Calculated properties

crystal	space group	system	theory	result	measured
alpha-copper indium selenide	-	uniaxial [001] strain of -1%	PBE+D3(BJ)	atomic volume 24.7 Å^3/atom	unstrained CuInSe2 (I-42d): volume 24.30 Å³/atom (293 K, diffraction)
CoCu5Sn6	P-3m1	+1% uniaxial strain along [1-100]	PBE	density of states within about 0.4 eV of the Fermi energy 0.462 states/eV per atom; strain-induced change in total energy 0.386 meV per atom; uniaxial normal stress (compression negative) 0.720 GPa	-
rhombohedral NaAg₇O₄	R3̄m, No. 166	-	PBEsol	calculated direct band gap 0.694 eV	-
trigonal V₂CN	P3̄m1, No. 164	ferromagnetic (101̄0) planes stacked antiferromagnetically	PBEsol	total magnetic moment per atom 0.00 μB per atom	-
monoclinic YSc₂In₂N₅	Cm, No. 8	+2% (001) biaxial strain	r2SCAN+rVV10	CBM effective mass 0.51 m_0	-
HfTi3Ge2Si6	P2	at 6 GPa	LDA	calculated energy gap 0.00 eV	-
cubic BaSrCrBiS₆	F4̄3m, No. 216	-	LDA+U	total magnetic moment per atom 0.32 μB per atom	-
rock-salt ZrN	Fm-3m	-2.4% uniaxial strain along [110], other dimensions held	PBEsol	average nearest-neighbor distance 2.249 angstrom; smallest first-neighbour distance of nitrogen 2.249 angstrom; distance from N to its farthest first-shell neighbor 2.276 angstrom	-